Calculated properties

Within SCAN, Li2CdGeS3Se (Cm) is found to have a computed band gap of 2.3 eV.
YSc2InN4 (P2/m) was studied in r²SCAN, where its computed lowest direct band-gap energy E_dir equals 1.210 eV.
Within GGA-PBEsol, HfZrO4 (Pc) is found to have an a of 5.048 Å, a lattice parameter b of 5.026 Å, a lattice parameter c of 5.231 Å, a calculated density of 8.351 g/cm^3, an average distance from each atom to its closest neighbor of 2.060 Å and a β (conventional cell) of 90.19 °.
PbCd2STe2 (Imm2) was studied in HSE, where its maximum distance from Te to its first-shell neighbors equals 3.118 Å.
MoPO5 (C2/c) (at 8 GPa) was studied in N12, where its cell volume per atom equals 11 Å^3/atom. Measurements on MoPO5 (Cc) at ambient pressure find a volume of 12.23 Å³/atom (300 K, diffraction).
AgMnF3 (Pm-3m) was studied in GGA-PBEsol, where its heat of formation equals -1.6 eV atom⁻¹.
Ca2IrAlO6 (C2/m) was studied in TPSS, where its density of states within about 0.2 eV of the Fermi energy equals 0.631 states/eV per atom and its maximum local spin moment equals 0.000 μ_B.
CdNbF6 (Fm-3m) was studied in PET-MAD-S 1.6 (machine-learned potential), where its compression modulus equals 67 GPa.
Within DFT-LDA, Ti6ZnGa (Pm-3) (+3% biaxial strain in the (001) plane) is found to have a density of states within about 0.2 eV of the Fermi energy of 0.980 states/eV per atom.
In2Al3PAs4 (Imm2) (+2% biaxial strain in the (001) plane) was studied in MACE-MPA-0+D3(BJ) (machine-learned potential), where its cell volume per atom equals 25 Å^3/atom.
Within HSE06+D3, C5H4N2O3Te2 (P-1) (at 2 GPa) is found to have a cell volume per atom of 12 Å^3/atom.
Within PET-OMat-S (machine-learned potential), Cu2ZnSnS4 (Fmm2) is found to have a heat of formation of -0.5 eV atom⁻¹. In the lab, Cu2ZnSnS4 (I-4) shows a formation enthalpy of -467.6 kJ/mol, or -0.6058 eV/atom.
Within r²SCAN+SOC, Lu2AsTe (P3m1) (remark: doubtful: it includes the strain energy of another functional's geometry) is found to have a heat of formation of -1.6 eV atom⁻¹.
Within PBEsol+SOC, KPbF3 (Pm-3m) is found to have a hole eff. mass (directional harmonic avg.) of 0.301 m0.
Within GGA-PBEsol, MgHg2Be2S5 (I-4m2) is found to have a min. optical phonon freq. at Γ (imag. as negative) of 21.36 cm^-1.
Within PET-MAD-S 1.6+D3(BJ) (machine-learned potential), LiLa2NbO6 (P21/c) (+1% uniaxial strain along [001]) is found to have a strain energy of 0.571 meV atom⁻¹ and an axial stress under uniaxial loading (tensile positive) of 1.457 GPa.
Within GGA-PBEsol, Na5H4F (R-3m) (+1% biaxial strain in the (0001) plane) is found to have an average electron effective mass of 0.50 m0.
MgPb3Se2Te2 (R3m) (-3% biaxial strain in the (10-10) plane, other dimensions held) was studied in HSE, where its computed band gap equals 0.8 eV.
Within M06-HF, NaHSe (P4mm) (remark: doubtful: differences from other cells or methods may come from unequal k-meshes, smearings or other settings) is found to have a computed band gap of 6.8 eV.
Within r²SCAN, SrMg2Au2Al2 (R-3m) is found to have a calculated density of 6.167 g/cm^3, an average distance from each atom to its closest neighbor of 2.791 Å, an a of 4.455 Å, a lattice parameter c of 27.46 Å and an average distance from the Al site to its 10 nearest neighbors of 2.997 Å.
YOs2GeP (I4mm) was studied in OFR2, where its computed band gap equals 0.0 eV.
Pt7Cu (Fm-3m) (at 5 GPa) was studied in EAM (force field), where its cell volume per atom equals 14 Å^3/atom. Measurements on Pt7Cu (Fm-3m) at ambient pressure find a volume of 14.77 Å³/atom (diffraction).
Within HSE, AgVO3 (C2/m) (on the lattice of AgTaO3) is found to have a computed lowest direct band-gap energy E_dir of 2.908 eV and a median of the energy distribution of optical transitions of 6.501 eV.
Within r²SCAN, MoCrGaC (P-3m1) is found to have a compression modulus of 198 GPa.
Within HSE, Hf6N6TeS2 (P-31m) is found to have a compression modulus of 167 GPa.
Within PET-MAD-S 1.6 (machine-learned potential), InAl2B2BiSb4 (Imm2) (+0.75% shear strain between [001] and [100]) is found to have a strain energy of 0.207 meV atom⁻¹ and a τ_shear of 0.353 GPa.
Within r²SCAN, Zr2Au4Cd3 (C2/m) is found to have a heat of formation of -0.4 eV atom⁻¹.
In2Si2O7 (C2/m) (-1% uniaxial strain along [001]) was studied in GGA-PBEsol, where its cell volume per atom equals 12 Å^3/atom. As measured, unstrained In2Si2O7 (C2/m) has a volume of 11.89 Å³/atom (300 K, diffraction).
RbKPb2Bi2 (P3m1) was studied in GGA-PBEsol, where its min. optical phonon freq. at Γ (imag. as negative) equals 23.53 cm^-1.
Within PET-OMat-S (machine-learned potential), TaTi3P2 (I4mm) is found to have a heat of formation of -0.9 eV atom⁻¹.
Within r²SCAN, Sr5Bi2OSe (P4/mmm) is found to have a c13 of 21.06 GPa, a c33 of 80.71 GPa, a c44 of 23.32 GPa, a VRH Poisson's ratio of 0.226, a polycrystalline longitudinal sound velocity of 3.786 km s⁻¹ and a polycrystalline shear wave velocity of 2.253 km s⁻¹.
Within GGA-PBEsol, MgZnO2 (C2/m) (at 8 GPa) is found to have a cell volume per atom of 9 Å^3/atom.